Simulation summary

When ZrSi3C2Ge2 (P3m1) is calculated with GGA-PBE (remark: doubtful: it includes the strain energy of another functional's geometry), the formation enthalpy is 0.15 eV/atom. When LiFe2Al3O8 (No. 160) is calculated with r²SCAN, the largest local spin magnetic moment μ_spin is 4.050 Bohr magnetons. In experiments on Cu2CoSn (Heusler, Fm-3m) at ambient pressure, a = 5.982 Å. We ran r²SCAN on L21 Cu2CoSn (at 4 GPa) (remark: doubtful: the run may have ended in a false, metastable or unconverged electronic or spin state) and found that its unit-cell parameter a is 5.969 angstrom, its calculated density is 9.518 g/cm^3, its mean nearest-neighbour distance is 2.585 angstrom, its minimum distance from Cu to its nearest neighbors is 2.585 angstrom and its longest Cu–neighbour distance in the first coordination sphere is 2.585 angstrom. We ran GGA-PBEsol on Ni2In3 (No. 164) (on the lattice of Pd2In3) and found that its mean density of states in a window of roughly ±0.2 eV centred on EF is 0.375 states/eV per atom. We ran r²SCAN on Li6MnCl8 (Fm-3m) and found that its bulk elastic modulus is 31 GPa. We ran GFN1-xTB (tight binding) on Co3NiSi8 (Pmmm) (+1% uniaxial strain along [001]) and found that its volume per atom is 13.9 A^3/atom. We ran GGA-PBEsol on TiAl3-type TaGa3 (remark: without LO-TO splitting) and found that its highest optical phonon frequency at Γ is 227 cm⁻¹. When Y2Mn2O7 (Fd-3m) (spins ferromagnetic) is calculated with HSE03, the calculated E_gap is 2.07 eV. We ran GGA-PBE on rhombohedral BaTiO3 (R3m) (-3.6% uniaxial strain along [1-100]) (remark: doubtful) and found that its E_strain is 9.256 meV per atom. When Fe2OF3 (No. 31) is calculated with GGA-PBEsol (remark: not the ground state; doubtful: it includes the strain energy of another functional's geometry), the energy relative to the Amm2 phase is -4.56 meV per atom. We ran LDA on HfSnCl8 (No. 3) and found that its volume per atom is 24.9 A^3/atom. In the lab, CrN (Fm-3m) shows a volume of 8.92 Å³/atom (diffraction). We ran GGA-PBE on rock-salt CrN (No. 225) (remark: not the ground state; doubtful) and found that its volume per atom is 8.9 A^3/atom. In the lab, unstrained TiO2 (phase not stated) shows a static permittivity of 96 (polycrystal, 298 K, at 1 MHz). We ran GGA-PBEsol on TiO2 (No. 154) (+2.4% biaxial strain in the (11-20) plane) and found that its static εr is 8.5. We ran PET-OMat-S (machine-learned potential) on ordered CsGe0.5Sn0.5I3 (No. 83) and found that its GH is 7.12 GPa, its VRH Young's modulus is 18.63 GPa, its single-crystal elastic constant C11 is 21.18 GPa, its single-crystal elastic constant C12 is 11.09 GPa, its single-crystal elastic constant C13 is 12.56 GPa and its single-crystal elastic constant C33 is 34.68 GPa. We ran vdW-DF-cx on ordered SrHf0.5Ti0.5O3 (No. 38) (+0.75% biaxial strain in the (001) plane) (remark: doubtful) and found that its harmonic average of the effective mass of holes over crystal directions is 1.351 m₀. When SrMnInF7 (No. 15) is calculated with PBE+U, the volume per atom is 14.4 A^3/atom.